r²SCAN+D3(BJ) predicts that the (100) surface of Al3P2As [I-4m2] (5.9 Å film) has an electron affinity of 5.1 eV.

PBE+D3(BJ) predicts that the (0001) surface of La<sub>2</sub>O<sub>3</sub> (lanthanum oxide) [P-3m1, #164] (5.9 Å slab) has an electron affinity of 1.4 eV. In the lab, La2O3 (P-3m1) shows an electron affinity of 1.9 eV.

PBE+D3(BJ) gives a free-standing 2D crystal of WSeTe [R3m, #160] (3L) (remark: doubtful) an electron affinity of 3.1 eV.

LDA gives a free-standing 2D crystal of BiSbSe<sub>3</sub> [R3m, #160] (2L) an electron affinity of 5.1 eV.

LDA predicts that the LiNbS<sub>3</sub> (11-20) surface [R3c, #161] (6.3 Å slab) has an electron affinity of 5.2 eV.

PBE+D3(BJ) gives a free-standing 2D crystal of β-indium monoselenide [P6<sub>3</sub>/mmc, #194] (2L) an electron affinity of 4.5 eV. In the lab, InSe (layered, R3m) shows an electron affinity of 4.45 eV (few layers).

PBEsol predicts that the (100) surface of HfZrS4 [I-4m2] (5.1 Å film) has an electron affinity of 5.0 eV.

PBE predicts that a free-standing 2D crystal of Bi<sub>2</sub>Te<sub>3</sub> (bismuth telluride) [R-3m, #166] (1L) has an electron affinity of 4.3 eV. As measured, Bi2Te3 (R-3m) has an electron affinity of 5.2 eV.